Calculated properties

Formula; Space group; Functional; V/N [A^3/atom]; expt.
cubic BaZrO3; Pm-3m; DFT-r2SCAN; 14.9; volume = 14.73 Å³/atom (diffraction)